Calculated properties

Calculations on Sn4GePb7 (Cm) with r2SCAN+rVV10 (remark: doubtful: it includes the strain energy of another functional's geometry) yield a ΔH_f of 0.19 eV/atom.
Calculations on ReWS3Se (P3m1) with PBE+D3(BJ) yield a ΔH_f of -0.61 eV/atom.
Calculations on AlB3N2P2 (Amm2) with PET-MAD-S 1.6 (machine-learned potential) yield a lowest zone-center optical phonon frequency (negative if imaginary) of 216.6 cm-1.
With PBE, we obtain for SnIn2CdO6 (P-6m2) a DOS within ~0.2 eV of E_F of 0.094 states/eV per atom.
With MACE-MPA-0 (machine-learned potential), we obtain for YbMn2SbBi (P3m1) a V/N of 26.3 A^3/atom.
Calculations on MnO (manganese monoxide) (R-3m) (uniaxial strain ∥ [11-20]: +2%) with SCAN yield a harmonic mean of the directional hole effective masses of 0.824 m_e and a highest spin moment of any atom of 4.434 μ_B. Measurements on unstrained MnO (NaCl type, rhombohedrally distorted, R-3m) find an ordered moment of 4.7 μB (for Mn).
Calculations on an atomically thin sheet of Mn2SeTe with RPBE (remark: doubtful) yield a work function of 4.45 eV.
Calculations on Zn3MgS2Te2 (P3m1) with PET-OMAD-S (machine-learned potential) (remark: without LO-TO splitting) yield an ω_max(Γ) of 343 cm-1.
Calculations on BaSrTi2O6 (I4mm) (+4.5% uniaxial strain along [100]) with PBEsol yield a harmonic mean of the directional hole effective masses of 1.177 m_e, a strain-induced change in total energy of 19.77 meV/atom and a tension-positive uniaxial stress of 11.61 GPa.
Calculations on h-tungstic oxide (P6/mmm) (5 GPa) with PBEsol yield a V/N of 14.6 A^3/atom. In the lab, WO3 (P6/mmm) at ambient pressure shows a volume of 14.99 Å³/atom (diffraction).
Calculations on NbGaC2 (P63mc) with MACE-MPA-0 (machine-learned potential) (remark: doubtful: it relaxed to a cell whose proportions differ from the given one's by over 8%) yield a lowest zone-center optical phonon frequency (negative if imaginary) of 77.80 cm-1.
With r2SCAN, we obtain for CsNS (Amm2) a ρ of 3.801 g/cm3, an avg. NN distance r_NN of 2.085 Å, a lattice constant a of 3.709 Å, a unit-cell parameter b of 5.887 Å, a unit-cell parameter c of 7.162 Å and a S-site bond distance averaged over the first neighbor shell of 1.552 Å.
Calculations on Al3As2Sb (P3m1) with PBEsol+D3(BJ) yield a harmonic mean of the directional hole effective masses of 0.222 m_e.
Calculations on Zr2HfGeSe8 (Pmm2) with MACE-MPA-0 (machine-learned potential) (remark: without LO-TO splitting) yield an ω_max(Γ) of 260 cm-1.
With r2SCAN, we obtain for HfMg4SiO8 (C2/m) (16 GPa) a computed bandgap of 4.27 eV.
Calculations on a sheet of MoSeTe with PBE yield an ionization potential of 4.96 eV.
Calculations on CdCaO2 (P4/mmm) ((001) plane strained biaxially by +3.6%) with PBE yield a strain-induced change in total energy of 19.78 meV/atom and a ⟨σ_∥⟩ (tension positive) of 5.906 GPa.
With PBE, we obtain for SnTiPbSrO6 (P4/nmm) a highest phonon frequency at q = 0 for the cell used in the calculation of 808.1 cm-1 and a relative energy vs. F-43m ordering of 11.26 meV/atom.
Calculations on Fe2BiTiO6 (R3) with PET-OMat-S (machine-learned potential) yield a V/N of 12.2 A^3/atom.
Calculations on SnCuO2 (P4mm) with LDA (remark: doubtful: it relaxed to a cell whose proportions differ from the given one's by over 8%; without LO-TO splitting) yield an ω_max(Γ) of 549 cm-1.
Calculations on an atomically thin sheet of BiSbI6 (biaxial in-plane strain ε = +1.6%) with r2SCAN (remark: without LO-TO splitting) yield an ω_max(Γ) of 161 cm-1.
Calculations on AlIn2Ga3N6 (Cm) with GLLB-SC yield a harmonic mean of the directional hole effective masses of 0.459 m_e.
With MACE-MPA-0 (machine-learned potential), we obtain for AgScSe2 (I41/amd) (+2% uniaxial strain along [110]) a V/N of 22.8 A^3/atom.
Calculations on SnGe2Si2 (R3m) with PBEsol yield a V/N of 24.1 A^3/atom.